{"formula": "YZnGaO4", "sg": "R3m, rhombohedral", "case": "-1.6% (10-10) biaxial strain", "xc": "DFT-PBE", "volume [A^3/atom]": 13}
{"formula": "BaMn2As2", "sg": "I4/mmm, tetragonal", "xc": "DFT (LDA)", "D(E) averaged from about 0.2 eV below to about 0.2 eV above EF [states/eV per atom]": 0.348, "largest local magnetic moment (spin contribution) [μB]": 2.925, "observed": "ordered moment 3.88 μB (tetragonal ThCr2Si2-type, for Mn, 10 K, neutron powder diffraction)"}